Computed values

According to r2SCAN+rVV10, orthorhombic VB (Pnma, #62) has an atomic volume of 9.0 Å³/atom. Experimentally, VB (Cmcm) has a volume of 9.43 Å³/atom (diffraction).
At the r2SCAN+rVV10 level, GeBi4Te7 (P-3m1) (-0.8% uniaxial strain along [11-20]) shows an atomic volume of 33.4 Å³/atom.
At the HSE06+BSE level, orthorhombic AlVO₄ (Cmcm, #63) (in the ScVO₄ lattice) shows a ground-state direct-exciton binding energy of 1.558 eV, a first bright exciton energy EX of 3.183 eV and a n at 589 nm including e–h interaction of 2.066.
At the r2SCAN+D3(BJ) level, rhombohedral Cs₂KAl₃Bi₃H₃ (R3, #146) shows a hole effective mass (harmonic mean over directions) of 0.142 m0, a highest zone-center phonon frequency of the computed cell of 1631 1/cm and an energy relative to the composition-weighted average of CsAlBiH and KAlBiH in their P3m1 forms of 4.854 meV atom⁻¹.
According to HLE17, orthorhombic Al₃PAsSb (C222, #21) (-3% uniaxial deformation along [010]) has a theoretical min. direct gap of 1.883 eV.
At the SOGGA level, ε-TaN (P6̄2m, #189) shows a mean density of states in a window of roughly ±0.2 eV centred on EF of 0.096 states/eV per atom.
At the r2SCAN+D4 level, BaHOI (P63mc) (at 1.5 GPa) shows a static εr of 6.7.
At the vdW-DF2 level, cubic PtAg₃ (Pm3̄m, #221) (remark: without LO-TO splitting) shows a maximum zone-center phonon frequency (no LO-TO splitting) of 141 1/cm.
According to PET-OMAD-S (machine-learned potential), hexagonal ZrAuAl (P6₃/mmc, #194) has an arithmetic mean of the Voigt and Reuss shear moduli of 55.41 GPa, a Young's modulus (Voigt–Reuss–Hill average) of 144.3 GPa, an elastic stiffness c11 of 237.6 GPa, an elastic stiffness c12 of 88.64 GPa, an elastic stiffness c13 of 96.94 GPa and an elastic stiffness c33 of 120.8 GPa.
At the DFT (r2SCAN) level, monoclinic Cs₂AcLaTeS₃ (Pm, #6) (in the Cs₂AcLaSeS₃ lattice) shows a lowest ω_opt(Γ) (< 0 if imaginary) of 39.51 1/cm, a mean high-frequency relative permittivity of 4.700 and a n∞ (orientational average) of 2.168.
According to BEEF-vdW, CsAgH3 (I4/mmm) has a formation energy of 0.04 eV per atom.
At the BEEF-vdW level, InS (R3m) (-1.2% biaxial strain in the (0001) plane) shows an atomic volume of 28.7 Å³/atom. In the lab, unstrained InS (Pnnm) shows a volume of 23.29 Å³/atom (diffraction).